ordered In₀.₈Al₀.₂P [R3m, #160], +2% [0001] uniaxial strain by GFN1-xTB (tight binding) => atomic volume 25.6 Å3/atom
ordered ZnS₀.₅Se₀.₅ [P4̄m2, #115] by PBE => atomic volume 21.8 Å3/atom
Ti₃Co₃Ge₂Si [P6̄2m, #189], (0001) in-plane biaxial strain of -0.5% by PBE => atomic volume 13.4 Å3/atom
half-Heusler DyNiSb by r2SCAN => atomic volume 21.1 Å3/atom [experiment: volume = 20.92 Å³/atom (diffraction)]
Co2GeSi [P21] by PET-OMAD-S (machine-learned potential) => atomic volume 11.2 Å3/atom
WTiSSe₃ [P3m1, #156], (0001) in-plane biaxial strain of +2% by LDA => atomic volume 20.0 Å3/atom
PtAgCuAl [Pmmm] by PET-MAD-S 1.6 (machine-learned potential) => atomic volume 14.4 Å3/atom
GaAlNAs [Pmm2, #25], (001) in-plane biaxial strain of +0.75% by PET-OMat-S (machine-learned potential) => atomic volume 16.7 Å3/atom
NaAs [F4̄3m, #216] by PBEsol => atomic volume 33.7 Å3/atom
PbGe [F-43m] by vdW-DF-cx => atomic volume 32.8 Å3/atom
AlGaZnO₄ [R3m, #160] by MACE-MPA-0 (machine-learned potential) => atomic volume 10.7 Å3/atom
Ag₅F₃I₂ [Immm, #71] by LDA => atomic volume 17.9 Å3/atom
In₃N₂Sb [I4̄m2, #119] by MACE-MPA-0 (machine-learned potential) => atomic volume 21.4 Å3/atom
TiIrNi₂Si₄ [Pm, #6] by PBEsol => atomic volume 12.7 Å3/atom
HfTaCN [P4/mmm, #123] by MS2 => atomic volume 11.2 Å3/atom
GaSb [R-3m], at 2 GPa by r2SCAN => atomic volume 22.9 Å3/atom